Calculated properties

compound; symmetry; system; experiment; theory; result
TaW2Ge3Si3; Cm; -; -; PBEsol; V/N 14.4 Å^3/atom
tetragonal Ni2TlF6; P4_2/mnm; -; -; PBE+U; V/N 13.8 Å^3/atom
tetragonal ordered CsPbCl1.5Br1.5; P4mm; -; CsPbCl1.5Br1.5 (alloy, Pnma): band gap = 2.72 eV; HSE03; theoretical band gap 2.06 eV
monoclinic ordered In2S1.5Se1.5; P2/m; -3% isotropic strain within the (001) plane; -; SevenNet-0+D3(BJ) (machine-learned potential); "ΔE vs. the undeformed cell 14.47 meV atom⁻¹; average in-plane normal stress (+ tensile, − compressive) -3.369 GPa"
tetragonal ordered Hf0.5Ti0.5N; P4/mmm; +1% isotropic strain within the (100) plane; -; PBEsol; "mean density of states in a window of roughly ±0.2 eV centred on EF 0.401 states/eV per atom; avg. Fermi velocity vF 7.502 10⁵ m/s; ΔE vs. the undeformed cell 3.814 meV atom⁻¹; average in-plane normal stress (+ tensile, − compressive) 5.780 GPa"
SnSi2N4; Imma; -; -; PBEsol; electron band mass 0.38 m₀
TiS2; -; sheet; -; r2SCAN; ionization potential (IP) 6.11 eV
orthorhombic ordered AlP0.25As0.75; Pmm2; +2% isotropic strain within the (001) plane; -; LDA (VWN); theoretical direct gap Eg,dir 1.150 eV
monoclinic ZrGeSi4N8; Pm; -; -; PBEsol; electron band mass 0.72 m₀
21R-SiC; -; -; SiC (phase not stated): formation enthalpy = -65.3 kJ/mol (298 K); PET-OMat-S (machine-learned potential); ΔEf -0.26 eV atom⁻¹
monoclinic ordered AlTe0.5Se0.25S0.25; Pm; +1% isotropic strain within the (100) plane; -; PBE; "lattice parameter along the a axis 6.084 Å; b lattice parameter 4.017 Å; cell length c 9.618 Å; density 3.350 g/cc; average nearest-neighbor distance 2.505 Å; shortest Al–neighbor distance in the first coordination shell 2.340 Å"
TaW; R-3m; -; -; vdW-DF2; "mean density of states in a window of roughly ±0.2 eV centred on EF 1.141 states/eV per atom; avg. Fermi velocity vF 4.964 10⁵ m/s"
monoclinic ordered Ta0.5Nb0.5Al3; C2/m; 8 GPa; -; rSCAN; theoretical band gap 0.00 eV
orthorhombic Pd3AlPb2I2; Imm2; -; -; optB88-vdW; ΔEf -0.31 eV atom⁻¹
trigonal ordered GaTe0.25Se0.5S0.25; P3m1; -; -; PET-MAD-S 1.6+D3(BJ) (machine-learned potential); V/N 24.9 Å^3/atom
Cu2SiP2Cl2; Fmm2; -; -; LDA; theoretical direct gap Eg,dir 0.729 eV